Formula	Space group	System	Theory	Remark	Calculated smallest direct gap [eV]	experimental value
skutterudite cobalt triantimonide	-	-	optB88-vdW	doubtful: the gap is so narrow that the bands may be crossed or inverted	0.106	band gap = 0.23 eV (skutterudite)
2H-carborundum	-	-	PBEsol	-	3.859	SiC (3C, F-43m): smallest direct gap = 6.0 eV (298 K)
Na4PbO4 (sodium orthoplumbate)	P-1	at the lattice parameters of Na4SnO4	PBE0@PBE	-	3.580	-
PbSi4C7	P-6	at 2 GPa	GW (G0W0 from PBE)	-	0.410	-
MgSnO3 (magnesium metastannate)	R32	5 GPa	HSE06@PBE	-	4.349	-
TlBiS2 (thallium bismuth disulfide)	R-3m	4 GPa	PBE0@PBE	-	1.000	TlBiS2 (R-3m) at ambient pressure: band gap = 0.4 eV
alpha-cristobalite silicon(IV) oxide	-	-	PBE0@PBE	-	8.174	SiO2 (P42/mnm): optical gap = 8.75 eV (single crystal, 290 K, optical absorption threshold)
ordered CdSn0.25Ge0.25Si0.5N2	P1	-	PBEsol	-	1.135	-